Calculated properties

- α-PbO2-type SnO2 in Pbcn, +1.2% uniaxial strain along [001]: GGA-PBEsol volume 12.0 Å³ per atom; vs expt.: unstrained SnO2 (P42/mnm): volume = 11.92 Å³/atom (diffraction)
- RbKH2S2O6 in P1, no. 1, +3% uniaxial strain along [001]: HSE06 hybrid DFT volume 15.3 Å³ per atom